At the PBEsol level, monoclinic Ga2MnS2O2 (C2) (remark: not the ground state; doubtful: two programs disagree under PBEsol) shows a largest on-site spin moment of 4.020 Bohr magnetons.

According to BLYP+U, K2V2Br5Cl (Amm2) (remark: not the ground state) has a largest on-site spin moment of 2.709 Bohr magnetons.

According to HSE06, Gd3RbNa2S6 (C2/m) has a largest on-site spin moment of 7.014 Bohr magnetons.

At the MVS level, rhombohedral Ni3PtO6 (R3) shows a largest on-site spin moment of 1.603 Bohr magnetons.

At the PBEsol+U level, NiGaF6 (R-3) shows a largest on-site spin moment of 2.342 Bohr magnetons.

At the r2SCAN level, triclinic V2Mn3O8 (P-1) (in the unit cell of Zn3V2O8) shows a largest on-site spin moment of 4.144 Bohr magnetons. Experimentally, unstrained V2Mn3O8 (Cmce) has an ordered moment of 4 μB (for Mn, 3.04 K, neutron powder diffraction).

At the r2SCAN level, tetragonal FeCoSb (P4/nmm) (remark: doubtful: two programs disagree under PBEsol) shows a largest on-site spin moment of 2.934 Bohr magnetons.

At the HSE06 level, rhombohedral CrAuO2 (R-3m) (in the unit cell of AuNiO2) shows a largest on-site spin moment of 2.614 Bohr magnetons.

At the PBEsol level, Ba2V3O9 (P21) (-0.5% biaxial strain in the (001) plane) shows a largest on-site spin moment of 0.713 Bohr magnetons, a strain energy per atom of 0.286 meV atom⁻¹ and a half-trace of the in-plane stress tensor (compression negative) of -0.637 GPa.

At the r2SCAN level, VGaF3 (Pm-3m) (remark: doubtful: the result may have an error that comes from the set-up or the analysis) shows a largest on-site spin moment of 2.377 Bohr magnetons.

At the HSE06+D3(BJ) level, trigonal Mo3VS2Se6 (P3m1) shows a largest on-site spin moment of 1.138 Bohr magnetons.

At the HSE06 level, rhombohedral CoRbF6 (R-3m) shows a largest on-site spin moment of 1.713 Bohr magnetons.

According to HSE06, trigonal PbCoRuO6 (P312) (under 4 GPa) has a largest on-site spin moment of 1.767 Bohr magnetons.

According to LDA, CaReF6 (R-3) (+2% biaxial strain in the (11-20) plane) has a largest on-site spin moment of 2.436 Bohr magnetons.

According to HSE06+D3(BJ), orthorhombic CuSiO3 (Pmma) (under uniaxial strain of +3% in the [010] direction, other dimensions fixed) (remark: not the ground state) has a largest on-site spin moment of 0.780 Bohr magnetons, a strain energy per atom of 11.90 meV atom⁻¹ and a tension-positive uniaxial stress of 11.17 GPa.

At the LDA level, monoclinic HgMnSeTe (Cm) shows a largest on-site spin moment of 4.005 Bohr magnetons.